Calculated properties

Task: estimate the LDA result for Co (Fm-3m).
Answer: net magnetization 1.63 μB/atom
Experimentally, it has a saturation moment per atom of 1.7 μB (fcc, approximate value).

Task: estimate the GGA-PBEsol result for tetragonal PbRuO3 (I4/mcm).
Answer: net magnetization 0.25 μB/atom

Task: estimate the r²SCAN result for ZrVSe2Te2 (Pm).
Answer: net magnetization 0.24 μB/atom

Task: estimate the r2SCAN+rVV10 result for orthorhombic VSnO4 (Cmmm).
Answer: net magnetization 0.17 μB/atom

Q: What does GGA-PBEsol give for a thin film exposing the (111) face of Ni (thickness of about 10 Å, with substitution of the outermost Ni by Au)?
A: The net magnetization is 0.38 μB/atom.

Q: What does GGA-PBE give for a cubic MnS2(001) slab (Pa-3) (thickness t = 5.4 Å)?
A: The net magnetization is 1.00 μB/atom.

Q: What does optB88-vdW give for monoclinic Ti2Cl3IBr2 (Pm)?
A: The net magnetization is 0.00 μB/atom.

Task: estimate the GGA-PBE result for a rhombohedral PdNi(11-20) slab (R-3m) (thickness t = 6.6 Å).
Answer: net magnetization 0.54 μB/atom

Task: estimate the r²SCAN result for Ru4Co3 (R-3m).
Answer: net magnetization 1.03 μB/atom

Task: estimate the GGA-PBE result for a trigonal PdNi2(10-10) slab (P-3m1) (thickness t = 4.6 Å) (remark: doubtful).
Answer: net magnetization 0.62 μB/atom

Q: What does rSCAN give for rhombohedral CoSnO3 (R32)?
A: The net magnetization is 0.60 μB/atom.

Task: estimate the GGA-PBEsol result for a (11-20) film of NiAs (about 7 Å thick, with Cr for the outermost Ni).
Answer: net magnetization 0.28 μB/atom

Task: estimate the LDA result for FeCoNi (I4mm).
Answer: net magnetization 1.60 μB/atom
When Fe0.3333Co0.3333Ni0.3333 (alloy, Fm-3m) is measured, the saturation moment per atom is 1.7 μB (5 K, SQUID magnetometry).

Q: What does GGA-PBEsol give for a tetragonal NaMnP(100) slab (P4/nmm) (thickness t = 5.6 Å)?
A: The net magnetization is 0.77 μB/atom.

Task: estimate the rev-vdW-DF2 result for a 2D sheet of monoclinic FePS3 (C2/m) (2-layer slab).
Answer: net magnetization 0.72 μB/atom

Task: estimate the GGA-PBE result for a monoclinic ScMnAu4(010) slab (C2/m) (thickness t = 3.6 Å).
Answer: net magnetization 0.75 μB/atom

Q: What does GGA-PBE give for a thin film exposing the (010) face of MgZn2O3 (film thickness ~15 Å, {110}-oriented with respect to the parent cubic axes, Cu in place of the outermost Zn)?
A: The net magnetization is 0.10 μB/atom.

Task: estimate the GGA-PBEsol result for monoclinic H4MnO2Cl2 (C2/m) (remark: not the ground state).
Answer: net magnetization 0.56 μB/atom

Task: estimate the LDA result for cubic Mn6ZnGaN2 (Fm-3m) (remark: doubtful).
Answer: net magnetization 0.62 μB/atom

Q: What does WC give for hexagonal Ti3Co3SiGe2 (P-6)?
A: The net magnetization is 0.05 μB/atom.

Task: estimate the GGA-PBEsol result for C14 ZrMn2 (P6_3/mmc).
Answer: net magnetization 0.32 μB/atom

Task: estimate the r2SCAN+rVV10 result for a tetragonal CoRhAl2(110) slab (P4/mmm) (thickness t = 6.2 Å).
Answer: net magnetization 0.17 μB/atom

Q: What does LDA give for a monoclinic Co3Se4(001) slab (thickness t = 5.3 Å)?
A: The net magnetization is 0.05 μB/atom.

Task: estimate the GGA-PBE result for VMnP (P4/nmm).
Answer: net magnetization 0.35 μB/atom

Task: estimate the GGA-PBEsol result for a L10 MnGa(110) slab (thickness t = 9.4 Å).
Answer: net magnetization 1.31 μB/atom

Task: estimate the GGA-PBE result for a rhombohedral MnCu(11-20) slab (R-3m) (thickness t = 5.1 Å) (remark: not the ground state).
Answer: net magnetization 1.87 μB/atom

Q: What does GGA-PBEsol give for the (111) surface of Co3Fe (Pm-3m) (8.0 Å film)?
A: The net magnetization is 1.89 μB/atom.

Q: What does GGA-PBEsol give for orthorhombic VSn3O8 (Immm)?
A: The net magnetization is 0.08 μB/atom.

Task: estimate the GGA-PBE result for cubic Eu4ClF7 (P-43m).
Answer: net magnetization 2.33 μB/atom

Task: estimate the rev-vdW-DF2 result for a cubic CoNi(001) slab (Fd-3m) (thickness t = 5.2 Å).
Answer: net magnetization 1.23 μB/atom

Task: estimate the GGA-PBE result for an orthorhombic CoPt2Ni(110) slab (Pmmm) (thickness t = 6.5 Å).
Answer: net magnetization 0.93 μB/atom

Task: estimate the vdW-DF-cx result for rhombohedral CoAl (R-3m).
Answer: net magnetization 0.30 μB/atom